Calculated properties

monoclinic Rb5Li6B11O22 (C2, no. 5), r2SCAN-optimized structure
functional: G0W0 and the Bethe-Salpeter equation, for the lowest exciton, which may be dark or indirect
remark: estimated for the indirect exciton, with the direct one at 6.90 eV
calculated opt. band gap: 6.72 eV

CsSbS2 (P21/c), on the r2SCAN+rVV10 structure
functional: G0W0 and the Bethe-Salpeter equation, for the lowest exciton, which may be dark or indirect
remark: estimated for the indirect exciton, with the direct one at 2.76 eV
calculated opt. band gap: 2.60 eV

cubic lithium iodide (Fm-3m, no. 225), based on the r²SCAN-rVV10 crystal structure
functional: r2SCAN with spin-orbit coupling, by independent particles and with the shift to HSE06's gap, where absorption reaches 1 per μm
remark: by direct transitions alone, 0.12 eV above the indirect gap
calculated opt. band gap: 5.09 eV
observed: band gap = 5.9 eV

tetragonal Pb4Ga4GeS12 (P-421c, no. 114), r2SCAN-optimized structure
functional: r2SCAN with independent particles and HSE06's gap, where absorption reaches 1 per μm
remark: by direct transitions alone, 0.12 eV above the indirect gap
calculated opt. band gap: 3.25 eV
observed: band gap = 2.35 eV (optical spectrum)

rock-salt nickel oxide, using the r2SCAN+U-optimized structure
functional: r2SCAN+U with independent particles and HSE06's gap, where absorption reaches 1 per μm
remark: by direct transitions alone, 0.51 eV above the indirect gap
calculated opt. band gap: 4.99 eV
observed: optical gap = 3.8 eV (at an unstated temperature, by optical reflectance)

beta-cadmium tellurite, r2SCAN-optimized structure
functional: r2SCAN with independent particles and HSE06's gap, where absorption reaches 1 per μm
remark: by direct transitions alone, 0.18 eV above the indirect gap
calculated opt. band gap: 4.02 eV
observed: CdTeO3 (phase not stated): band gap = 3.9 eV (direct)

monoclinic Na2CdSnS4 (C2, no. 5), based on the r²SCAN-rVV10 crystal structure
functional: G0W0 and the Bethe-Salpeter equation, for the lowest exciton, which may be dark or indirect
calculated opt. band gap: 3.34 eV

cubic lithium hydride (Fm-3m, no. 225), r2SCAN-optimized structure
functional: G0W0 and the Bethe-Salpeter equation, for the lowest exciton, which may be dark or indirect
calculated opt. band gap: 5.12 eV

yttrium gallium garnet (Y3Ga5O12), r2SCAN-optimized structure
functional: G0W0 and the Bethe-Salpeter equation, for the lowest exciton, which may be dark or indirect
calculated opt. band gap: 5.74 eV
observed: band gap = 6.6 eV (garnet, 298 K)

NdScO3 (Pnma), on the r2SCAN structure
functional: G0W0 and the Bethe-Salpeter equation, for the lowest exciton, which may be dark or indirect
remark: 4f levels left out
calculated opt. band gap: 6.26 eV
observed: NdScO3 (Pnma): band gap = 5.52 eV (film, ellipsometry)

double perovskite Sr2CaWO6 (P21/c, no. 14), r2SCAN-optimized structure
functional: r2SCAN with independent particles and HSE06's gap, where absorption reaches 1 per μm
calculated opt. band gap: 4.91 eV
observed: optical gap = 3.6 eV (at room temperature, from the onset of optical absorption)

hexagonal potassium nonahydridorhenate (P-62m, no. 189), r2SCAN-optimized structure
functional: r2SCAN with independent particles and HSE06's gap, where absorption reaches 1 per μm
remark: by direct transitions alone, 0.09 eV above the indirect gap
calculated opt. band gap: 6.54 eV

vacancy-ordered double perovskite rubidium hexabromostannate (Fm-3m, no. 225), based on the r²SCAN-rVV10 crystal structure
functional: G0W0 and the Bethe-Salpeter equation, for the lowest exciton, which may be dark or indirect
calculated opt. band gap: 2.95 eV

paraelectric antimony sulfoiodide (Pnma, no. 62), based on the r²SCAN-rVV10 crystal structure
functional: G0W0 and the Wannier-Mott model, for the lowest exciton, which may be dark or indirect
remark: estimated for the indirect exciton, with the direct one at 2.51 eV, and with the binding by the Wannier–Mott model
calculated opt. band gap: 2.42 eV
observed: optical gap = 1.95 eV (paraelectric, 300 K, optical absorption edge)

tetragonal bismuth oxyiodide, based on the r²SCAN-rVV10 crystal structure
functional: G0W0 and the Wannier-Mott model, for the lowest exciton, which may be dark or indirect
remark: estimated for the indirect exciton, with the direct one at 2.96 eV, and with the binding by the Wannier–Mott model
calculated opt. band gap: 2.69 eV
observed: band gap = 1.76 eV

cubic gallium antimonide, based on the r²SCAN-rVV10 crystal structure
functional: r2SCAN+rVV10 with independent particles and G0W0's gap, where absorption reaches 1 per μm
calculated opt. band gap: 0.98 eV
observed: band gap = 0.7 eV (sphalerite)